Computed values

## Cs2AgF6 (I4/mmm, tetragonal)
r²SCANh results
calculated band gap Eg: 1.68 eV

## Co2O(PO4) (P-1, triclinic)
r²SCAN+U results
calculated band gap Eg: 1.19 eV

## Lu2O2S (P63/mmc)
GW (G₀W₀@r²SCAN) results
calculated band gap Eg: 4.61 eV
expt.: Lu2O2S (P-3m1): optical gap = 4.48 eV (at an unstated temperature, by diffuse reflectance, on a powder)

## NHS2O4F2 (P2_1, monoclinic)
r²SCAN+D4 results
calculated band gap Eg: 6.92 eV

## LaFe2Ge2 (I4/mmm, tetragonal)
DFT (r2SCAN) results
calculated band gap Eg: 0.00 eV
expt.: band gap = 0 eV (a metal, no gap)

## Al3O3N (R-3m)
hybrid DFT (HSE06) results
calculated band gap Eg: 5.86 eV

## Tl2MgS2 (P-3m1, trigonal)
hybrid DFT (HSE06) results
calculated band gap Eg: 0.96 eV

## Fe3Co2Ni9P7 (P-6, hexagonal)
DFT (PBEsol) results
calculated band gap Eg: 0.00 eV